First-principles data

We ran PBEsol on Hf3Zn2In (space group P4/mmm) and found that its E_form is -0.20 eV/atom.

When ScSb (space group P63/mmc) is calculated with OFR2 (remark: doubtful: it includes the strain energy of another functional's geometry), the E_form is -1.05 eV/atom. Measurements on ScSb (Fm-3m) find a formation enthalpy of -224 kJ/mol (298 K, direct synthesis calorimetry).

When ordered K0.8Na0.2At (space group R-3m) is calculated with r²SCAN, the E_form is -1.68 eV/atom.

We ran HSE06 on Nb2ZnAl3 (space group P63/mmc) (remark: doubtful: it includes the strain energy of another functional's geometry) and found that its E_form is -0.39 eV/atom.

We ran r2SCAN+SOC on BaRh4Sn6 (space group I-42m) (remark: doubtful: it includes the strain energy of another functional's geometry) and found that its E_form is -0.57 eV/atom.

We ran vdW-DF3-opt1 on LaAl2C2 (space group P-3m1) (remark: doubtful: it includes the strain energy of another functional's geometry) and found that its E_form is -0.35 eV/atom.

We ran r2SCAN+SOC on InGa2P2Sb (space group Imm2) (remark: doubtful: it includes the strain energy of another functional's geometry) and found that its E_form is -0.31 eV/atom.

We ran MACE-MPA-0 (machine-learned potential) on stannite-type Cu2HgSnS4 and found that its E_form is -0.30 eV/atom.

When Pd2Au6Al (space group C2/m) is calculated with HSE06 (remark: doubtful: it includes the strain energy of another functional's geometry), the E_form is -0.27 eV/atom.

We ran r2SCAN+rVV10 on SrZn3 (space group C2/m) and found that its E_form is -0.19 eV/atom.

When Ta3V3Si2Ge (space group P-6) is calculated with SevenNet-l3i5 (machine-learned potential), the E_form is -0.51 eV/atom.

We ran SevenNet-0 (machine-learned potential) on Sn3Ge3S2Te4 (space group Cm) and found that its E_form is -0.22 eV/atom.

When Zr3Te2Se (space group Cmcm) is calculated with LDA (remark: doubtful: it includes the strain energy of another functional's geometry), the E_form is -1.06 eV/atom.

When Ba2ZnAl (space group R3m) is calculated with BEEF-vdW (remark: doubtful: it includes the strain energy of another functional's geometry), the E_form is -0.17 eV/atom.

When Mg3Se2Te (space group Cc) is calculated with HSE06, the E_form is -1.28 eV/atom.

When CsRbCaCl4 (space group I4mm) is calculated with PBEsol, the E_form is -2.24 eV/atom.